Cr3Mo2O12 (space group Cm) by r2SCAN+U -> energy of formation -1.8 eV per atom
monoclinic GaMoO4 (space group C2/m) by r²SCAN -> energy of formation -2.1 eV per atom
alpha-diselenium dibromide by r2SCAN+rVV10 -> energy of formation -0.1 eV per atom
orthorhombic BaAl2Ge (space group Pmmn) by r²SCAN -> energy of formation -0.4 eV per atom
monoclinic CrNbRuSe6 (space group C2/m) by r2SCAN+rVV10 -> energy of formation -0.7 eV per atom
tetragonal Ti2FeRu5B2 (space group P4/mbm) by r²SCAN -> energy of formation -0.5 eV per atom
rhombohedral CrTiN2 (space group R-3m) by r²SCAN -> energy of formation -1.4 eV per atom
tetragonal TcAg2Zn (space group P4/nmm) by r²SCAN -> energy of formation 0.1 eV per atom
hexagonal calcium sulfide (space group P6_3/mmc) by r²SCAN -> energy of formation -2.3 eV per atom [observed: CaS (Fm-3m): formation enthalpy = -480 kJ/mol, or -2.5 eV/atom (298 K)]
CoBSe3 (space group C2/m) by r2SCAN+rVV10 -> energy of formation -0.2 eV per atom
orthorhombic Ba2CuTe3 (space group Pnma) by r²SCAN -> energy of formation -1.4 eV per atom
orthorhombic germanium selenide (space group Pmn2_1) by optB86b-vdW -> energy of formation -0.2 eV per atom [observed: GeSe (Pnma): formation enthalpy = -50.3 kJ/mol, or -0.26066 eV/atom (298.15 K)]
hexagonal tungsten dinitride (space group P-6m2) by GGA-PBEsol -> energy of formation -0.5 eV per atom
orthorhombic Ag2ZrGa (space group Pmma) by r²SCAN -> energy of formation -0.3 eV per atom
monoclinic Ca5GeP2 (space group P2_1/c) by r²SCAN -> energy of formation -1.1 eV per atom
triclinic Ga2AlB3 (space group P-1) by r²SCAN -> energy of formation 0.1 eV per atom